Simulation summary

Calculations on PdIr2Si2 (space group P-3m1) with DFT-LDA yield a cell volume per atom of 14.1 Å³/atom.
Calculations on Sc4InN5 (space group I4/m) with r2SCAN+rVV10 yield a cell volume per atom of 11.6 Å³/atom.
Calculations on Pb5S3Te2 (space group C2/m) with AM05 yield a cell volume per atom of 28.8 Å³/atom.
Calculations on TiCu2Al (space group Fm-3m) (-0.8% biaxial strain in the (001) plane) with EAM (force field) yield a cell volume per atom of 14.6 Å³/atom. Experiment gives unstrained TiCu2Al (Fm-3m) a volume of 13.66 Å³/atom (diffraction).